Calculated properties

Within PBE, Mn₈Hg₄B [Fd-3m] is found to have a formation energy per atom of 0.7 eV/atom.
Ga₃Al₃N₄As₂ [Pmm2] was studied in PET-OMat-S (machine-learned potential), where its formation energy per atom equals -0.5 eV/atom.
Within PBE, HfWTi₂C₄ [C2/m] is found to have a formation energy per atom of -0.7 eV/atom.
NbSnS₄ [P-6m2] was studied in r2SCAN+D3(BJ), where its formation energy per atom equals -0.7 eV/atom.
HfZr₂N₃ [P2/m] was studied in PBEsol (remark: doubtful: it includes the strain energy of another functional's geometry), where its formation energy per atom equals -2.0 eV/atom.
PdSn₄ [Ccce] was studied in MACE-MPA-0 (machine-learned potential), where its formation energy per atom equals -0.2 eV/atom. As measured, it has a formation enthalpy of -135 kJ/mol.
Within SCAN, Ta₂ZnSn [Pmmm] (remark: doubtful: it includes the strain energy of another functional's geometry) is found to have a formation energy per atom of 0.1 eV/atom.
TaNb2C3 [P-6m2] was studied in PET-OMat-S (machine-learned potential), where its formation energy per atom equals -0.2 eV/atom.